Simulation summary

Ni2RhCo7 (P3m1)
functional: DFT-PBEsol
DOS within ~0.2 eV of E_F: 1.018 states/eV per atom
spin polarisation near the Fermi level: -45.25 %
largest local magnetic moment (spin contribution): 1.693 μ_B

PdCrP (P-62m), spins up-up-down
functional: DFT-PBEsol
DOS within ~0.2 eV of E_F: 0.749 states/eV per atom
spin polarisation near the Fermi level: -10.43 %
largest local magnetic moment (spin contribution): 2.616 μ_B
ΔE relative to the FM-initialised state: 123.8 meV per Cr atom

Hf2S (P6_3/mmc), +1.5% shear strain between [0001] and [11-20]
functional: DFT-HSE06
DOS within ~0.2 eV of E_F: 0.335 states/eV per atom
E_strain: 1.521 meV/atom
shearing stress (τ): 1.676 GPa

YRuIr (Imma), -3.6% biaxial strain in the (001) plane, other dimensions held
functional: DFT-PBEsol
remark: doubtful: the average over energy may be far from the value at the Fermi level itself, and can even change the other way
DOS within ~0.2 eV of E_F: 0.888 states/eV per atom

Mn3Ge (P63/mmc)
functional: SCAN+rVV10
DOS within ~0.2 eV of E_F: 0.657 states/eV per atom
spin polarisation near the Fermi level: -32.11 %
largest local magnetic moment (spin contribution): 1.731 μ_B
observed: ordered moment 2.5 μB (for Mn, roughly, at 100 K, by neutron diffraction, on a powder)

ZnPd3Y2Si4 (P-4m2), -2% biaxial strain in the (001) plane
functional: DFT-r2SCAN
DOS within ~0.2 eV of E_F: 0.285 states/eV per atom
avg. in-plane stress (+ = tension): -1.393 GPa

In3P2Sb (I4/mmm)
functional: optB86b-vdW
DOS within ~0.2 eV of E_F: 0.535 states/eV per atom

LaCuAl4Ge2 (R-3m)
functional: BEEF-vdW
DOS within ~0.2 eV of E_F: 0.206 states/eV per atom

ordered In0.6Al0.4P (R-3m)
functional: WC
DOS within ~0.2 eV of E_F: 0.489 states/eV per atom

CuNb6P2 (P-62m), on the lattice of Zr6CuP2
functional: DFT-r2SCAN
DOS within ~0.2 eV of E_F: 0.950 states/eV per atom

Co6PtPd (P4/mmm)
functional: DFT (LDA)
DOS within ~0.2 eV of E_F: 1.161 states/eV per atom
spin polarisation near the Fermi level: -70.56 %
largest local magnetic moment (spin contribution): 1.809 μ_B

AgLaSbF (P4/nmm)
functional: DFT-PBEsol
DOS within ~0.2 eV of E_F: 0.037 states/eV per atom